- cubic Cr1 Ir3 (No. 221): r2SCAN meta-GGA density of states within about 0.2 eV of the Fermi level 0.682 states/eV per atom, mean Fermi velocity 5.820 10⁵ m/s, spin polarisation near the Fermi level 38.84 %, largest spin moment on one atom 2.504 μB
- D022 VAl3 (I4/mmm), +3.6% biaxial strain in the (001) plane: DFT (PBEsol) density of states within about 0.2 eV of the Fermi level 0.277 states/eV per atom, mean Fermi velocity 1.871 10⁵ m/s, energy relative to the unstrained cell 33.31 meV/atom, mean in-plane stress, positive in tension 9.576 GPa
- orthorhombic Ag1 Mo1 (No. 65), -0.8% (001) biaxial strain: DFT (PBEsol) lattice constant a 3.375 Å, lattice constant b 3.983 Å, lattice constant c 4.644 Å, density 10.84 g/cm³, mean distance to the nearest neighbour 2.610 Å, shortest distance from Mo to its first shell of neighbours 2.610 Å
- ScNbO4 (P-4m2): GW (G0W0@PBE) theoretical smallest direct gap 3.191 eV [experiment: ScNbO4 (P2/c): optical gap = 4.8 eV (from a fit with excitons, not a Tauc plot, at room temperature, by diffuse reflectance, on a powder)]
- orthorhombic platinum silicide (No. 62), +3% uniaxial strain parallel to [001]: PET-OMat-S (machine-learned potential) volume 15 Å³ per atom [experiment: unstrained PtSi (Pnma): volume = 14.79 Å³/atom (diffraction)]
- hexagonal chromium disilicide, +1.2% uniaxial strain parallel to [0001]: r2SCAN meta-GGA lattice constant a 4.355 Å, lattice constant c 6.392 Å, density 5.132 g/cm³, mean distance to the nearest neighbour 2.473 Å, shortest distance from Si to its first shell of neighbours 2.472 Å, longest distance from Si to its first shell of neighbours 2.519 Å [experiment: unstrained CrSi2 (C40, P6222): a = 4.42, c = 6.35 Å, density = 4910 kg/m³]
- orthorhombic Al1 In1 P1 Sb1 (No. 25), +0.75% uniaxial strain parallel to [100]: DFT (PBE) theoretical band gap 0.4 eV
- Hf3ZrNb2N6 (P3m1), +2.4% biaxial strain in the (0001) plane: optB88-vdW density of states within about 0.4 eV of the Fermi level 0.394 states/eV per atom
- wurtzite MgO (P63mc): revPBE formation energy -2.5 eV per atom [experiment: MgO (Fm-3m): formation enthalpy = -601.7 kJ/mol (298 K, Kubaschewski thermochemical tables)]
- tetragonal Ca2 O6 Pb1 Sn1 (No. 123): SevenNet-0 (machine-learned potential) volume 14 Å³ per atom
- NbTi (Pm-3m): DFT (PBE) volume 18 Å³ per atom
- Se2 Te2 Ti1 Zr1, isolated sheet: WC theoretical band gap 0.0 eV